DFT results

cristobalite-type BPO4 (space group I-4, tetragonal) by r²SCAN+rVV10 -> B_0 67 GPa [experiment: bulk modulus 56 GPa (powder, high-pressure X-ray diffraction)]